Crystal  Symmetry  Method  Volume [Å³ per atom]  experimental value
TiMoOs2  Fm-3m  r²SCAN  14.8  -
1T-platinum ditelluride  -  r2SCAN+D4  25.1  volume = 24.43 Å³/atom (diffraction)